Simulation summary

With DFT-LDA, we obtain for PdSn (P63/mmc) a volume per atom of 19 Å³ per atom. Measurements on PdSn (Pnma) find a volume of 18.74 Å³/atom (diffraction).
Calculations on CoNi2InSb (P3m1) with r²SCAN+rVV10 yield a volume per atom of 15 Å³ per atom.
Calculations on Rb2AuBr (No. 166) with SevenNet-0+D3(BJ) (machine-learned potential) (remark: doubtful: it relaxed to a cell whose proportions differ from the given one's by over 8%) yield a volume per atom of 41 Å³ per atom.
With r2SCAN meta-GGA, we obtain for CdSiN2 (No. 122) (-2.25% (001) biaxial strain) a volume per atom of 12 Å³ per atom.
With r2SCAN meta-GGA, we obtain for CdTe (-0.5% axial strain in the [111] direction) a volume per atom of 35 Å³ per atom. Experiment gives unstrained CdTe (F-43m) a volume of 34.01 Å³/atom (diffraction).
With GGA-PBEsol, we obtain for ZnSiO3 (No. 161) a volume per atom of 8 Å³ per atom. Experiment gives ZnSiO3 (C2/c) a volume of 11.05 Å³/atom (diffraction).
With OFR2, we obtain for RbGeP (No. 160) a volume per atom of 26 Å³ per atom.
Calculations on SiO2 (Ibam) (-3.6% biaxial strain in the (010) plane) with PET-OMat-S (machine-learned potential) yield a volume per atom of 13 Å³ per atom. In the lab, unstrained SiO2 (P3221) shows a volume of 12.55 Å³/atom (diffraction).
With r²SCANh+SOC, we obtain for Be2Zn5S5Te2 (R3m) a volume per atom of 21 Å³ per atom.
Calculations on Li5AlO4 (No. 10) with TPSS yield a volume per atom of 8 Å³ per atom. When Li5AlO4 (Pmmn) is measured, the volume is 9.36 Å³/atom (diffraction).
Calculations on 1T-SiTe2 (+1% axial strain in the [11-20] direction) with rVV10 yield a volume per atom of 29 Å³ per atom.
With r2SCAN meta-GGA, we obtain for Cd3AlB8 (No. 191) a volume per atom of 11 Å³ per atom.
With HSE06 hybrid DFT, we obtain for Cd3InGa2P3Se3 (Cm) a volume per atom of 25 Å³ per atom.
With GGA-PBEsol, we obtain for PbCl2 (No. 11) (+0.5% (100) biaxial strain) a volume per atom of 29 Å³ per atom. In experiments on unstrained PbCl2 (Pnma), the volume is 25.91 Å³/atom (diffraction).
Calculations on SiGeO4 (No. 1) with r2SCAN meta-GGA yield a volume per atom of 13 Å³ per atom.
With GGA-PBEsol, we obtain for KLuSe2 (No. 164) a volume per atom of 27 Å³ per atom.
With SevenNet-0 (machine-learned potential), we obtain for KSr3Zn2 (P4mm) a volume per atom of 41 Å³ per atom.
Calculations on Mg3NF3 (No. 221) with GGA-PBEsol yield a volume per atom of 11 Å³ per atom. As measured, it has a volume of 10.71 Å³/atom (diffraction).
With PET-OMat-S (machine-learned potential), we obtain for Sc3InO (No. 221) a volume per atom of 18 Å³ per atom.
With r²SCAN-L, we obtain for Ti5Re3 (P4/mmm) a volume per atom of 16 Å³ per atom.
With GGA-PBEsol, we obtain for K2GeH6 (No. 225) a volume per atom of 13 Å³ per atom.
Calculations on CsK2As (No. 225) with HSE06 hybrid DFT yield a volume per atom of 36 Å³ per atom.
Calculations on TaNb5C6 (No. 174) with r2SCAN meta-GGA yield a volume per atom of 12 Å³ per atom.
With SOGGA, we obtain for LiAuC2 (No. 187) a volume per atom of 16 Å³ per atom.
Calculations on BiSb3Nb4O16 (No. 1) with MACE-MPA-0 (machine-learned potential) yield a volume per atom of 15 Å³ per atom.
With GGA-PBEsol, we obtain for AgCuMgSnTe4 (I-4) (-2% uniaxial strain along [001]) a volume per atom of 31 Å³ per atom.
Calculations on scheelite-type SrMoO4 (No. 88) with r2SCAN meta-GGA yield a volume per atom of 15 Å³ per atom. In the lab, it shows a volume of 14.59 Å³/atom (diffraction).
With HSE06 hybrid DFT, we obtain for RbMgAsBr3Cl3 (P1) a volume per atom of 33 Å³ per atom.
With r2SCAN meta-GGA, we obtain for Cd2HgZnSe4 (No. 8) (-0.8% (001) biaxial strain) a volume per atom of 27 Å³ per atom.
Calculations on AgCuCdSiTe4 (No. 82) (+2% (110) biaxial strain) with SevenNet-l3i5 (machine-learned potential) yield a volume per atom of 31 Å³ per atom.
Calculations on CaLaIr2Sn2 (No. 99) with r²SCAN+rVV10+SOC yield a volume per atom of 24 Å³ per atom.
Calculations on Mg3BeTe4 (No. 215) with TM yield a volume per atom of 30 Å³ per atom.